formula, symmetry, method, remark, result, measured
NiHgF3, Pm-3m, WC, -, calculated bandgap energy 0.00 eV, -
trigonal Be2CdN2, P-3m1, HSE06@PBE, -, calculated lowest direct bandgap 2.777 eV, -
cubic Pb3Th, Pm-3m, r²SCAN+SOC, -, cell volume per atom 29.2 A^3/atom, volume 28.61 Å³/atom (diffraction)
L12 trinickel silicide, -, DFT (PBEsol), -, cell volume per atom 10.4 A^3/atom, -
gold (Au), -, DFT (PBE), -, elastic constant C44 40.97 GPa, "C44 42 GPa (fcc, 298 K)"
tetragonal AlLa2O6Sc, P4/mmm, HSEsol, -, calculated lowest direct bandgap 4.284 eV, -
monoclinic Si4WZr, C2/m, WC, doubtful: it includes the strain energy of another functional's geometry, formation energy -0.42 eV per atom, -
tetragonal HfO8Si2Sn, I-4m2, DFT (PBE), -, formation energy -2.64 eV per atom, -